Calculated properties

YCuS2(102) surface [P21/c] was studied in r²SCAN, where its E_vac − E_VBM equals 4.79 eV.

Within r²SCAN, NaMnP(0001) surface [R-3m] is found to have an E_vac − E_VBM of 1.28 eV.

Within r²SCAN, In3SnGeSbAs2(11-20) surface [R3m] is found to have an E_vac − E_VBM of 4.81 eV.

The (0001) surface of 1T-ZrS2 [P-3m1] was studied in r2SCAN+rVV10, where its E_vac − E_VBM equals 6.77 eV. Experimentally, ZrS2 (P-3m1) has an ionisation energy of 6.9 eV (single crystal, (001) face, photoemission threshold).

The (010) surface of Cd3Se2S [Cc] was studied in r2SCAN+rVV10, where its E_vac − E_VBM equals 6.04 eV.

Within r²SCAN, Sn2ClF3(110) surface [P213] is found to have an E_vac − E_VBM of 6.41 eV.

The (100) surface of CdTe [Pbca] was studied in r²SCAN, where its E_vac − E_VBM equals 5.59 eV. As measured, CdTe (F-43m) has an ionisation energy of 5.8 eV.

The (110) surface of CaLaCuFeO5 [P4mm] was studied in r2SCAN+U, where its E_vac − E_VBM equals 5.76 eV.

MgSiN2(10-14) surface [R-3m] was studied in r²SCAN, where its E_vac − E_VBM equals 4.79 eV.

Within r2SCAN+rVV10, MgTe(001) surface [P4/nmm] is found to have an E_vac − E_VBM of 6.06 eV.

Within r2SCAN+rVV10, Cs2Ba3Bi4(010) surface [P21/c] is found to have an E_vac − E_VBM of 2.49 eV.

Within r²SCAN, K3AsTeS3(011) surface [Pnma] is found to have an E_vac − E_VBM of 5.26 eV.